At the r²SCAN+U+rVV10 level, triclinic Cs<sub>2</sub>Ni<sub>5</sub>Mn<sub>2</sub>Al<sub>2</sub>O<sub>14</sub> [No. 2] shows a shear modulus of 37 GPa and a Young's modulus of 96 GPa. At the a learned potential (on structures that it relaxed and DFT didn't) level, monoclinic Y<sub>2</sub>MnIrO<sub>6</sub> [No. 14] (ion: Cu, by: interstitial, directions: 1) shows a migration barrier for interstitial Cu along the easiest path, by a learned potential of 1.10 eV. At the the study of adsorption in HSE06 (starting from r²SCAN's structures) level, the (110) orthorhombic CuZn<sub>2</sub>AlS<sub>4</sub> surface [No. 31] (slab: large) shows an adsorption energy of CO by HSE06 of -0.47 eV. According to r²SCAN+rVV10, the (100) surface of NiPdF8 [C2] (no spin) has a surface energy of 0.65 J/m2. At the DFT (r2SCAN) level, orthorhombic ScGe [No. 63] shows a mean surface energy of the equilibrium shape of 1.09 J/m², a share of the equilibrium shape on its main form of face of 70 %, a flatness of the equilibrium shape of 1.07, an elongation of the equilibrium shape of 1.03, a sphericity of the equilibrium shape of 0.87 and a formation energy of a 5 nm particle of -0.717 eV per atom. At the DFT (r2SCAN) level, triclinic Cs<sub>7</sub>KZr<sub>4</sub>Ti<sub>6</sub>Ge<sub>6</sub>O<sub>35</sub>Te [No. 1] shows an energy of formation of -2.67 eV/atom. At the r²SCANh level, triclinic Lu<sub>15</sub>AgBi<sub>16</sub>O<sub>48</sub> [No. 1] shows a theoretical band gap of 3.23 eV. At the hybrid DFT (HSE06) level, rhombohedral ordered Mg<sub>0.25</sub>Zn<sub>0.75</sub>O [No. 160] shows an energy of formation of -1.82 eV/atom. At the DFT (r2SCAN) level, tetragonal BaAl<sub>2</sub>C<sub>2</sub> [No. 139] shows an energy of formation of -0.21 eV/atom. According to DFT (r2SCAN), cubic Co [No. 225] has a shear modulus of 108 GPa and a Young's modulus of 276 GPa. In experiments on it, the Young's modulus is 199.7 GPa (β (fcc), 298 K). In experiments on Co (P63/mmc), the shear modulus is 76.532 GPa. According to DFT (r2SCAN), BaMn3Co8Sn3As2 [P4/mmm] has a bulk modulus of 105 GPa. According to DFT (r2SCAN), monoclinic NaLa<sub>6</sub>Hf<sub>10</sub>Se<sub>6</sub>S<sub>20</sub> [No. 12] has a net moment of 0.00 μB/atom. According to a hybrid's calculation of manganese's light (HSE06 ΔSCF on r²SCAN+U's structure, scaled to measurement), orthorhombic CaZnSiO<sub>4</sub> [No. 62] has an energy of Mn²⁺'s emission of 1.83 eV. At the DFT (r2SCAN) level, tetragonal Sc<sub>2</sub>P<sub>3</sub>N<sub>7</sub> [No. 113] shows an energy of formation of -1.22 eV/atom. According to DFT (r2SCAN), hexagonal TiWPd<sub>6</sub> [No. 194] has a shear modulus of 87 GPa and a Young's modulus of 230 GPa. At the DFT (r2SCAN) level, tetragonal Ba<sub>12</sub>SrO<sub>6</sub>(O<sub>2</sub>)<sub>7</sub> [No. 107] shows a shear modulus of 38 GPa and a Young's modulus of 98 GPa. According to HSEsol, monoclinic Mg<sub>2</sub>CdTe<sub>3</sub> [No. 9] has a theoretical least direct gap of 2.64 eV, a theoretical band gap with spin-orbit coupling of 2.35 eV, a density of 4.51 g/cm³ and an energy above competing phases of 2 meV/atom. According to HSEsol, triclinic (NH<sub>4</sub>)<sub>3</sub>NaSn<sub>4</sub>F<sub>12</sub> [No. 1] has a theoretical least direct gap of 4.71 eV, a theoretical band gap with spin-orbit coupling of 4.69 eV, a density of 3.37 g/cm³ and an energy above competing phases of 17 meV/atom. According to r²SCAN+rVV10, tetragonal ZnP<sub>2</sub> has a shear modulus of 47 GPa and a Young's modulus of 119 GPa. When it is measured, the shear modulus is 39.3 GPa (single crystal, ultrasonic velocities). According to DFT (r2SCAN), rhombohedral ScTi<sub>2</sub>Tc<sub>2</sub> [No. 166] has a bulk modulus of 149 GPa. At the DFT (r2SCAN) level, tetragonal YBiO<sub>4</sub> [No. 141] shows a volume of 12.6 Å³/atom. At the r²SCAN+rVV10 level, Cs2TlBiSe3 [P213] shows a theoretical band gap of 1.85 eV. According to r²SCAN+rVV10, RbBa2BiO [P4/mmm] has an energy of formation of -1.65 eV/atom. At the DFT (r2SCAN) level, double perovskite Ba2YBiO6 [Fm-3m] shows a density of 6.97 g/cm³, an energy above competing phases of 7 meV/atom and a cohesive energy of 5.42 eV/atom.